Simulation summary

hcp Cu by DFT (PBE) (remark: without LO-TO splitting) => highest Γ-point phonon frequency 242 1/cm
BiScTe3, 2D sheet by DFT (PBE) (remark: doubtful) => ionization energy 4.8 eV
PbMn5SeTe5 (P3m1) by RPBE => net magnetic moment μ 2.1 μB per atom
Sr4CuCoN4 (C2/m), +1% biaxial strain parallel to (001), zero out-of-plane strain by RPBE (remark: doubtful: the gap is so narrow that the bands may be crossed or inverted) => theoretical lowest direct bandgap 0.186 eV
CsRbMg2F6 (P-6m2) by DFT (PBE) => density 3.515 g/cm3, mean nearest-neighbor separation 2.239 Å, a-axis lattice constant 6.269 Å, unit-cell parameter c 5.288 Å, mean F-site bond distance (CN = 2) 2.012 Å
GaBP2 (P3m1) by PET-OMat-S (machine-learned potential) => elastic tensor component C44 69.25 GPa, VRH Poisson's ratio 0.206, empirical Vickers hardness estimate 11.22 GPa, longitudinal wave velocity of the polycrystalline aggregate 7.376 km s⁻¹, shear sound speed (polycrystalline) 4.486 km s⁻¹, Debye temperature from elastic constants 585.3 K
Zr2SeTe3 (P3m1), +1.2% uniaxial strain along [1-100] by rVV10 => theoretical bandgap 0.0 eV
GaP (R-3m) by DFT (PBE) => bulk modulus 69 GPa; vs lab value: GaP (F-43m): bulk modulus 89.3 GPa
ordered Sc0.75Ga0.25N (Pmmm), using the Sc3InN4 cell parameters by DFT (PBE) => mean nearest-neighbor separation 2.269 Å, mean Ga-site bond distance (CN = 6) 2.271 Å
SnGeSi2O8 (Pmmm), (001) in-plane biaxial strain of +1% by PBE0@PBE => theoretical lowest direct bandgap 4.511 eV
CuVS2 (P-3m1) by DFT (r2SCAN) (remark: not the ground state) => atomic volume 15 Å³ per atom
TaNb2W4Al (P4/mmm), (110) in-plane biaxial strain of +1.2% by DFT (LDA) => theoretical bandgap 0.0 eV
ordered Sc0.25In0.75N (Pm-3m), uniaxially strained by +2.4% along [111], zero transverse strain by PET-MAD-S 1.6 (machine-learned potential) => E_strained − E_unstrained 7.721 meV atom⁻¹, applied uniaxial stress (σ > 0 for tension) 8.313 GPa
NaNbO3 (R3m), +0.8% uniaxial strain along [0001] by DFT (PBEsol) => theoretical lowest direct bandgap 3.446 eV; vs lab value: unstrained NaNbO3 (Pbcm): smallest direct gap 4.45 eV (295 K, spectroscopic ellipsometry)
GaAlAsBi (I212121), on the lattice of GaAlAsSb by hybrid DFT (HSE06) => theoretical bandgap 0.9 eV
chalcopyrite CuAlS2, +1% uniaxial strain parallel to [001] by PET-OMat-S+D3(BJ) (machine-learned potential) => atomic volume 18 Å³ per atom; vs lab value: unstrained CuAlS2 (I-42d): volume 18.57 Å³/atom (diffraction)
InGaAl2N4 (P-42m), shear strain of +6.75% between the [110] and [001] directions by PBE+D3(BJ) => electron effective mass m* 0.20 m₀
ZrGeSb (P4/nmm), shear strain of +1.5% between the [100] and [001] directions by PET-MAD-S 1.6 (machine-learned potential) => E_strained − E_unstrained 1.353 meV atom⁻¹, σ_shear 1.300 GPa
CsCaH3 (Pm-3m), +2% biaxial strain in the (111) plane by DFT (PBEsol) (remark: without LO-TO splitting) => highest Γ-point phonon frequency 999 1/cm
LiIrIn2 (Fm-3m) by PET-MAD-S 1.6 (machine-learned potential) => atomic volume 17 Å³ per atom; vs lab value: volume 16.88 Å³/atom (diffraction)
rutile (TiO2) by PET-MAD-S 1.6 (machine-learned potential) => atomic volume 10 Å³ per atom; vs lab value: volume 10.41 Å³/atom (diffraction)
Mn3Co3Ga2N2 (Pmmm), -1% biaxial strain in the (100) plane by DFT (PBEsol) => atomic volume 10 Å³ per atom
InGa3Se3S (P3m1) by PET-OMat-S+D3(BJ) (machine-learned potential) (remark: without LO-TO splitting) => highest Γ-point phonon frequency 310 1/cm
WS2, 2D sheet by DFT (r2SCAN) (remark: doubtful) => hole conductivity effective mass (directional harmonic mean) 2.302 m₀
ordered W0.25Mo0.75Te2 (Pmm2), uniaxially strained by +2% along [001], zero transverse strain by rev-vdW-DF2 (remark: doubtful) => electron effective mass m* 0.52 m₀
hcp Mg (P63/mmc), +1.5% biaxial strain in the (10-10) plane by PBE+D3(BJ) => lowest ω_opt(Γ) (< 0 if imaginary) 126.4 1/cm
WV2CrN4 (P-3m1) by DFT (PBE) => average DOS within approximately ±0.2 eV of the Fermi level 0.394 states/eV per atom
CoNiSi4 (P4/mmm), (001) in-plane biaxial strain of -1% by DFT (PBEsol) => average DOS within approximately ±0.2 eV of the Fermi level 0.175 states/eV per atom, E_strained − E_unstrained 2.087 meV atom⁻¹, average of the two in-plane principal stresses (tension taken as positive) -2.576 GPa
HfO2 (Pca21), +3% biaxial strain in the (001) plane by DFT (PBEsol) => atomic volume 11 Å³ per atom; vs lab value: unstrained HfO2 (P21/c): volume 11.53 Å³/atom (diffraction)
B4N3P (Cm), +3.6% shear strain between [010] and [100] by MACE-MPA-0 (machine-learned potential) => E_strained − E_unstrained 3.892 meV atom⁻¹, σ_shear 4.638 GPa
trigonal Ge2Sb2Te5, -1% uniaxial strain parallel to [1-100] by rev-vdW-DF2 => mean ε_trans 0.304 %
InCrO3 (Pna21), moments aligned ferromagnetically by DFT (PBE) => net magnetic moment μ 0.6 μB per atom